CuFeSe2 (P-4m2) was studied in HSEsol, where its formation energy equals -0.42 eV/atom. Within r²SCAN+rVV10, InGa2Se4 (Cc) is found to have a volume of 26.9 Å³/atom. Pb5Bi2Te8 (C2/m) was studied in HSE, where its calculated least direct gap equals 0.15 eV. Within HSE, chalcopyrite MgSiAs2 (I-42d) is found to have a calculated band gap of 1.82 eV. When it is measured, the optical gap is 1.83 eV (at an unstated temperature). Within DEVSIM on a coarser mesh, from AMSET on HSE06's bands, wurtzite GaAs (P63mc) (level: amset-hse06, length: 16, thickness: 5, oxide: 1, gates: 2, supply: 0.7, off: -8) is found to have an on-current of the ring's n-type transistor of 1512 μA/μm and an on-current of the ring's p-type transistor of 1108 μA/μm. Within HSE, Cd3BeS4 (I-42m) is found to have a magnetic moment of 0.00 μB/atom. Within r²SCAN, Ac4Mg3Cd5Al8 (P-4m2) is found to have a density of 5.94 g/cm³, an energy above competing phases of 0 meV/atom, a cohesive energy of 3.02 eV/atom and a states at Fermi level of 0.30 per eV per atom. VO2 (I4/m) was studied in r²SCAN+U, where its shear modulus equals 61 GPa and its Young's modulus equals 162 GPa. CsDySb2Te5 (Pnma) was studied in r²SCAN, where its formation energy equals -0.80 eV/atom. Within Boltzmann equation in PET-MAD, on a structure that the potential relaxed and DFT didn't, NaCaLuZn3O6 (P212121) (temperature: 300) is found to have a mean lattice thermal conductivity at 300 K by the Boltzmann equation in a learned potential of 1.73 W/(m K), a lattice thermal conductivity in its best direction at 300 K by the Boltzmann equation in a learned potential of 1.90 W/(m K), a lattice thermal conductivity in its worst direction at 300 K by the Boltzmann equation in a learned potential of 1.57 W/(m K), a ratio of the best direction's lattice thermal conductivity to the worst's at 300 K by the Boltzmann equation in a learned potential of 1.21, a mean lattice thermal conductivity with one isotope of each element at 300 K by the Boltzmann equation in a learned potential of 1.73 W/(m K) and a mean width of the phonons, as a share of their frequency, at 300 K by the Boltzmann equation in a learned potential of 4.05 %. Co3Ga3O8 (R-3m) was studied in r²SCAN, where its largest atomic moment equals 2.76 μB, its magnetisation equals 0.00 T and its lead of parallel spins over the best other order equals -13 meV per magnetic atom. ScIn(OCN)2(OH)4 (P1) was studied in HSE, where its volume equals 12.8 Å³/atom. HgNiAsO4 (P-1) was studied in r²SCAN+U, where its formation energy equals -1.22 eV/atom. CuHgZnGaTe4 (I-4) (temperature: 900, bands: hse06, carriers: holes, doping: 19) was studied in phonons at Γ and the response to a field (r²SCAN), where its static permittivity, as AMSET was given it equals 14.9 and its polar phonon's effective energy equals 14 meV. La2CuSiAs (P63/mmc) (spin-orbit: if heavy) was studied in phonons alone in r²SCAN, at 300 K, where its phonon-limited resistivity at 300 K in r2SCAN, with any correction for spin-orbit coupling equals 96.12 μΩ cm and its mean free path of electrons at 300 K in r2SCAN, with any correction for spin-orbit coupling equals 5.6 nm. Within r²SCAN, from the Fermi surface, CrP (P-6m2) is found to have a mean plasma frequency of 4.36 eV.